DFT results

We ran DFT (r2SCAN) on SrAlGaS4 [I222] and found that its shear modulus (Hill average) is 25.31 GPa, its Young's modulus (Hill average) is 62.66 GPa, its energy of mixing from SrAl2S4 and SrGa2S4 in the I422 structure is 1.346 meV/atom, its Poisson's ratio (Hill average) is 0.238, its longitudinal speed of sound in a polycrystal is 4.847 km/s and its transverse speed of sound in a polycrystal is 2.843 km/s.
We ran PET-MAD-S 1.6+D3(BJ) (machine-learned potential) on In2GaP2Sb [I-4m2] and found that its shear modulus (Hill average) is 28.23 GPa, its Young's modulus (Hill average) is 73.48 GPa, its elastic constant C11 is 102.6 GPa, its elastic constant C12 is 31.76 GPa, its elastic constant C13 is 48.43 GPa and its elastic constant C33 is 92.86 GPa.
When Ga2AlAsSb2 [C222] is calculated with PET-OMat-S (machine-learned potential), the shear modulus (Hill average) is 31.05 GPa, the Young's modulus (Hill average) is 77.09 GPa, the Poisson's ratio (Hill average) is 0.241 and the Vickers hardness (empirical estimate) is 4.689 GPa.
We ran PET-MAD-S 1.6 (machine-learned potential) on Au2Ag8InSn [P-1] and found that its shear modulus (Hill average) is 18.98 GPa, its Young's modulus (Hill average) is 52.90 GPa, its highest zone-centre vibration of the computed cell is 144.9 cm⁻¹, its energy of mixing from AuAg4In and AuAg4Sn in the C2/m structure is -0.172 meV/atom, its Poisson's ratio (Hill average) is 0.393 and its longitudinal speed of sound in a polycrystal is 3.097 km/s.
We ran PET-OMat-S (machine-learned potential) on Rh2Co4Pt [R3m] and found that its shear modulus (Hill average) is 102.3 GPa, its Young's modulus (Hill average) is 263.3 GPa, its elastic constant C11 is 380.8 GPa, its elastic constant C12 is 136.8 GPa, its elastic constant C13 is 111.1 GPa and its elastic constant C33 is 372.5 GPa.
Measurements on HfN (Fm-3m) find a shear modulus of 202 GPa (cubic), a Young's modulus of 420 GPa (ceramic, 298 K, 5% porosity), a C11 of 679 GPa (rock salt), a C12 of 119 GPa (295 K, neutron scattering), a C44 of 150 GPa (rock salt) and a Poisson's ratio of 0.25 (cubic). We ran MACE-MPA-0 (machine-learned potential) on rock-salt HfN [Fm-3m] and found that its shear modulus (Hill average) is 128.6 GPa, its Young's modulus (Hill average) is 335.0 GPa, its elastic constant C11 is 505.7 GPa, its elastic constant C12 is 172.2 GPa, its elastic constant C44 is 107.9 GPa and its Poisson's ratio (Hill average) is 0.303.
When Sc4FeGa3 [P4/mmm] is calculated with MACE-MPA-0 (machine-learned potential), the shear modulus (Hill average) is 39.38 GPa, the Young's modulus (Hill average) is 102.5 GPa, the elastic constant C11 is 122.0 GPa, the elastic constant C12 is 60.74 GPa, the elastic constant C13 is 75.39 GPa and the elastic constant C33 is 108.6 GPa.
We ran PET-OMAD-S (machine-learned potential) on Y2ZrZn3 [P-3m1] and found that its shear modulus (Hill average) is 30.30 GPa, its Young's modulus (Hill average) is 79.85 GPa, its elastic constant C11 is 130.1 GPa, its elastic constant C12 is 52.75 GPa, its elastic constant C13 is 38.01 GPa and its elastic constant C33 is 140.0 GPa.
We ran SevenNet-0 (machine-learned potential) on Sc4SiSe3 [I4/mmm] and found that its shear modulus (Hill average) is 31.75 GPa, its Young's modulus (Hill average) is 83.42 GPa, its elastic constant C11 is 157.3 GPa, its elastic constant C12 is 34.96 GPa, its elastic constant C13 is 32.10 GPa and its elastic constant C33 is 159.2 GPa.
When Pd5Sn [Cmme] is calculated with PET-OMat-S (machine-learned potential), the shear modulus (Hill average) is 42.23 GPa, the Young's modulus (Hill average) is 116.0 GPa, the Poisson's ratio (Hill average) is 0.373, the longitudinal speed of sound in a polycrystal is 4.309 km/s, the transverse speed of sound in a polycrystal is 1.939 km/s and the elastic Debye temperature is 258.2 K.
When Ga6AlN7 [I-4m2] is calculated with DFT (PBEsol), the shear modulus (Hill average) is 107.3 GPa, the Young's modulus (Hill average) is 270.9 GPa, the elastic constant C11 is 366.5 GPa and the elastic constant C12 is 56.20 GPa.
When BaPtZn3 [I4mm] is calculated with PET-OMAD-S (machine-learned potential), the shear modulus (Hill average) is 19.89 GPa, the Young's modulus (Hill average) is 53.85 GPa, the elastic constant C11 is 90.40 GPa, the elastic constant C12 is 34.58 GPa, the elastic constant C13 is 54.70 GPa and the elastic constant C33 is 86.09 GPa.
When SrMgAu [Pnma] is calculated with PET-OMat-S (machine-learned potential), the shear modulus (Hill average) is 17.07 GPa, the Young's modulus (Hill average) is 44.80 GPa, the Poisson's ratio (Hill average) is 0.312, the longitudinal speed of sound in a polycrystal is 3.130 km/s, the transverse speed of sound in a polycrystal is 1.636 km/s and the elastic Debye temperature is 182.1 K.
When Y4Ag2ZnAl [R-3m] is calculated with PET-OMat-S (machine-learned potential), the shear modulus (Hill average) is 25.58 GPa, the Young's modulus (Hill average) is 67.36 GPa, the elastic constant C11 is 101.9 GPa, the elastic constant C12 is 45.63 GPa, the elastic constant C13 is 36.90 GPa and the elastic constant C33 is 109.2 GPa.
We ran hybrid DFT (HSE06) on MgHgZn2Se4 [I-4] and found that its shear modulus (Hill average) is 21.95 GPa, its Young's modulus (Hill average) is 58.17 GPa, its elastic constant C11 is 74.36 GPa, its elastic constant C12 is 46.98 GPa, its elastic constant C13 is 46.32 GPa and its elastic constant C33 is 71.08 GPa.
When IrCoPtAl [P4mm] is calculated with PET-OMat-S (machine-learned potential), the shear modulus (Hill average) is 94.09 GPa, the Young's modulus (Hill average) is 243.8 GPa, the elastic constant C11 is 347.7 GPa, the elastic constant C12 is 82.20 GPa, the elastic constant C13 is 163.4 GPa and the elastic constant C33 is 276.8 GPa.